GaAs–AlAs mixed crystal with 43% AlAs and Mg impurities at a density of 10^18.2 cm⁻³ (growth conditions: 800 °C, anion share 0.5) by HSE (33% exact exchange) with PBEsol spin-orbit shift -> acceptor depth 0.0433 eV
trigonal NiNb2Se6 (space group P-3m1, trigonal) by r2SCAN+rVV10 -> ΔEf -0.78 eV/atom
rhombohedral BiAlO3(0001) surface (space group R-3, rhombohedral) by r2SCAN+D4 -> E_surf 0.13 J/m^2
orthorhombic BaSrP2O7 (space group Cmc2_1, orthorhombic) by r2SCAN+rVV10 -> net magnetic moment μ 0.00 μB/atom
cubic CaSn3(110) surface (space group Pm-3m, cubic) by PBE -> E_surf 0.51 J/m^2
Na2SnCl6 (space group R-3) by r2SCAN+rVV10 -> calculated direct gap Eg^dir 3.63 eV
30 nm film of Ga22In14N36 doped with barium by VASP (PBE+U) -> defect level (VBM = 0) 1.015 eV, electron capture barrier height 0.112 eV, decimal logarithm of the non-radiative Shockley–Read–Hall lifetime -8.76 s, internal quantum efficiency at 1000 A/cm² 6.14 %
orthorhombic Cs2Al2Si3O10 (space group Fdd2, orthorhombic) by HSE06 -> calculated direct gap Eg^dir 6.59 eV
Pd2HfIn (space group Fm-3m) by r2SCAN -> calculated density 11.99 g/cc, energy relative to competing phases -26 meV atom⁻¹, atomisation energy per atom 4.97 eV/atom, density of states at the Fermi level 0.55 per eV per atom
Si:As (20 nm, 1×10²⁰ cm⁻³) on Si:B (1×10¹⁸ cm⁻³) annealed for 0.1 s at 1250 °C by our DFT code (PBEsol) -> anneal-induced dopant drive-in 6.17 nm, R_sheet 501 Ω/sq, dopant roll-off at the junction 1.53 nm/decade, surface concentration of electrically active dopant 9.91 10¹⁹ cm⁻³
type-A NiSi2/Si interface with Cu first and a doping concentration of 3 × 10²⁰ cm⁻³ by our DFT code (r2SCAN) -> Fermi-level penetration into the slab's own bands 0.00 eV, log10 of ρc for the n-type contact -9.27 Ω cm², decimal logarithm of the specific contact resistivity ρc on the p-doped semiconductor -8.37 Ω cm²
tetragonal Be2TeSe (space group P-4m2, tetragonal) by vdW-DF-cx -> ΔEf -0.56 eV/atom
triclinic NaSbAsF7 (space group P1, triclinic) by r2SCAN -> ion-clamped dielectric constant (r²SCAN) 2.31
NaScO2 (space group P63/mmc) by r2SCAN -> ion-clamped dielectric constant (r²SCAN) 3.54
Li6WN4 (space group P42/nmc) by r2SCAN+rVV10 -> calculated density 4.37 g/cc, energy relative to competing phases -239 meV atom⁻¹, atomisation energy per atom 4.32 eV/atom
tetragonal LaThPbSb (space group P4/nmm, tetragonal) by r2SCAN -> mean atomic volume 34.6 A^3/atom
triclinic B4O5S (space group P-1, triclinic) by r2SCAN+rVV10 -> calculated density 2.05 g/cc, atomisation energy per atom 6.44 eV/atom
monoclinic NaC2O2 (space group P2_1/c, monoclinic) by r2SCAN -> calculated band gap 2.89 eV
γ-GaSe (space group R3m) by HSE06+D3 -> calculated band gap 1.73 eV; vs measured: band gap 2.0 eV
La2Sb (space group I4/mmm), (001) surface by PET-MAD -> energy of the NH3 dissociation transition state, optimised and evaluated with a machine-learned interatomic potential 0.37 eV, adsorption energy of intact NH3 from a machine-learned potential, with geometries optimized by the same potential -0.89 eV, machine-learned force field (MLFF) energy of side-by-side NH3 dissociation products at MLFF-optimized geometries -1.90 eV
tetragonal PrYMg4 (space group P4/nmm, tetragonal) by r2SCAN (remark: 4f moments left out) -> net magnetic moment μ 0.02 μB/atom
orthorhombic Pd4P(110) surface (space group Cmmm, orthorhombic) by r2SCAN -> WF 4.49 eV
orthorhombic PdGaCl5 (space group Pnna, orthorhombic) by r2SCAN -> net magnetic moment μ 0.00 μB/atom
orthorhombic Ni7Cd2B7 (space group Imma, orthorhombic) by r2SCAN -> ΔEf -0.18 eV/atom